GGA-PBEsol predicts that the (111) Mn surface (#225) (18.2 Å thick film) (remark: doubtful: it includes the strain energy of another functional's geometry) has a surface energy of 2.9 J/m2.
r²SCAN gives GeO₂ (#96) a highest zone-centre vibration of the computed cell of 948.0 cm⁻¹.
GGA-PBEsol gives the (100) FeCoB₂ surface (#31) (6.0 Å thick film) a density of states within about 0.2 eV of the Fermi level of 0.643 states/eV per atom, a spin polarisation near the Fermi level of -58.52 % and a largest spin moment on one atom of 1.782 μB.
GGA-PBE gives the (112̄0) Li₂NbBiO₆ surface (#148) (5.3 Å thick film) a mean distance to the nearest neighbour of 1.954 Å, a distance between the film's outermost nuclei of 4.760 Å and a shortest distance between two atoms of 1.770 Å.
GGA-PBE gives ScFeGe (#157) a lattice constant a of 6.479 Å and a lattice constant c of 3.960 Å.
GGA-PBEsol gives a neutral vacant O site (Va_{O}) (site 4 of 4) in KLaFeTaO₆ (#99) (30-atom simulation cell) (remark: not the ground state) a density of states within about 0.4 eV of the Fermi level of 0.273 states/eV per atom, a spin polarisation near the Fermi level of -58.39 %, a net spin moment of the cell of 10.78 μB and a largest spin moment on one atom of 3.281 μB.
r²SCAN gives a neutral vacant S site (Va_{S}) (site 3 of 3) in Pb₄SnS₅ (#71) (30-atom simulation cell) a mean outward shift of the defect site's first shell of neighbours of -0.075 Å and a largest shift of a host atom of 0.117 Å.
GGA-PBE gives the (111) L12 FeNi₃ surface (#221) (8.1 Å thick film) a net moment of 1.2 μB/atom.
SCAN gives the (001) rock-salt MgSe surface (#225) (10.9 Å thick film) (remark: doubtful: it includes the strain energy of another functional's geometry) a surface energy of 0.4 J/m2.
PET-OMat-S (machine-learned potential) gives Zn substituting for Al (next to 2 P and 2 Sb) in Al3PSb2 (Cm) (1 in 15) a substitution energy of 0.5 eV.
PBE+D3(BJ) predicts that a 2D form of 1T-HfSe₂ (thickness 1 layer) has a mean distance to the nearest neighbour of 2.672 Å, a height between the outermost atoms of 3.165 Å and a lattice constant a of 3.729 Å.
GGA-PBEsol predicts that the (001) C11b MoSi₂ surface (15.6 Å thick film) has a surface energy of 2.6 J/m2.
GGA-PBEsol gives the (010) surface of β-TaNO (P21/c) (5.0 Å film) a surface energy of 3.3 J/m2.
LDA predicts that the (112̄0) GaAlNAs surface (#156) (5.3 Å thick film) has a computed band gap of 0.9 eV.
r²SCAN predicts that a neutral Si-on-C antisite in Si7C (P-43m) (32-atom cell, Si-rich) (remark: doubtful: it includes the strain energy of another functional's geometry) has a defect formation energy of -0.3 eV.
GGA-PBE predicts that Ru₃Ti₂Al (#164) (remark: doubtful: it includes the strain energy of another functional's geometry) has an energy of mixing from RuAl and RuTi in the Pm-3m structure of -57.64 meV/atom.
rSCAN predicts that a 2D form of NbMoSe₄ has a work function of 5.7 eV.
GGA-PBEsol gives a neutral Te-on-Se antisite (site 2 of 2) in Cd2SeTe (P2) (24-atom cell, from the pure elements) (remark: doubtful: it relaxed to a cell whose proportions differ from the given one's by over 8%) a defect formation energy of 0.4 eV.
SevenNet-l3i5 (machine-learned potential) gives P replacing O (P_{O}) in stishovite (SiO₂) (#136) (1 in every 16 substituted) a substitution energy of 9.1 eV.
HSE predicts that In₃AlO₆ (#146) has a computed widest gap near the Fermi level of 3.373 eV and a computed gap between filled and empty levels of 3.373 eV.
r²SCAN+D3(BJ) predicts that the (11-20) surface of Mg2SSe (P3m1) (12.5 Å film) has an electron affinity of 3.0 eV.
HSE06@PBE predicts that LiSr₄GaAs₄ (#8) has a computed band gap of 0.6 eV.
r²SCAN gives the (11-20) surface of ScTlS2 (P63/mmc) (9.5 Å film) a computed band gap of 1.8 eV. In the lab, bulk ScTlS2 (P63/mmc) shows a band gap of 1.51 eV (optical).
r²SCAN predicts that the (112̄0) NaFeO₂ surface (#166) (8.6 Å thick film) (remark: doubtful: it includes the strain energy of another functional's geometry) has a surface energy of 1.1 J/m2.
GGA-PBE gives the (112̄0) SrCdAlSi₂ surface (#156) (8.6 Å thick film) a density of states within about 0.2 eV of the Fermi level of 0.689 states/eV per atom.
PBE+D3(BJ) gives a 2D form of SnSSe (#156) (thickness 1 layer) a cleavage energy of 0.3 J/m2.
GGA-PBEsol predicts that O substituting for N (site 4 of 8) in Ge2SiN4 (Pm) (1 in 16) has a substitution energy of 0.4 eV.
GGA-PBE gives a neutral vacant As site (Va_{As}) in LiBeAs (#129) (48-atom supercell, elemental reference states) a defect formation energy of 3.3 eV.
LDA predicts that the (112̄0) Pb₂STe surface (#156) (8.6 Å thick film) has an electron affinity of 4.1 eV.
PW91 gives the (101) Bi₂O₂Se surface (#139) (3.7 Å thick film) an electron affinity of 3.2 eV.
GGA-PBE predicts that Ga replacing Si (Ga_{Si}) in 3R-CaSi₂ (#166) (1 in every 32 substituted) has a density of states within about 0.4 eV of the Fermi level of 0.197 states/eV per atom.
GGA-PBE predicts that a (001) surface slab of NiO (roughly 8 Å in thickness, outermost Ni sites occupied by Mg) has a work function of 3.4 eV.